[r2SCAN+D3(BJ)] GaB2N3 (R32): average volume per atom = 10.8 Å³/atom
[PBE] zinc-blende GaN (F-43m): average volume per atom = 11.9 Å³/atom; vs expt.: GaN (P63mc): volume = 11.52 Å³/atom (diffraction)
[PET-OMat-S (machine-learned potential)] CrNb2CN2 (Immm), +2.4% biaxial strain in the (001) plane: average volume per atom = 10.9 Å³/atom
[PET-MAD-S 1.6 (machine-learned potential)] InAl3P4 (Pm), at 1.5 GPa: average volume per atom = 21.3 Å³/atom
[r2SCAN] TiTa2NbN4 (R3m), at 2 GPa: average volume per atom = 10.3 Å³/atom
[MACE-MPA-0 (machine-learned potential)] Ga2AlInAs3Sb (Pmm2): average volume per atom = 26.3 Å³/atom
[PET-OMat-S (machine-learned potential)] TaSiCSn (Pmm2), at 7.5 GPa: average volume per atom = 16.2 Å³/atom
[PBEsol] Ru2CuAl (Pmn21), +3% biaxial strain in the (001) plane: average volume per atom = 13.5 Å³/atom